[HSE06@PBE] In3AlP4 [Cm]: calculated smallest direct gap = 1.653 eV [experiment: In3AlP4 (alloy, P63mc): band gap = 2.05 eV (nanostructure, 300 K, cathodoluminescence)]
[HSE06@PBE] YAlO3 (yttrium orthoaluminate) [R-3c]: calculated smallest direct gap = 7.008 eV